rhombohedral CaPbC2N4 (R-3m)
functional: a fit to the RPA's screening (on r²SCAN's bands)
screening wavenumber: 1.27 Å⁻¹

rhombohedral CrMgF6 (R-3)
functional: r²SCAN+U
atomic volume: 12 Å³/atom
experimental value: volume 12.29 Å³/atom (diffraction)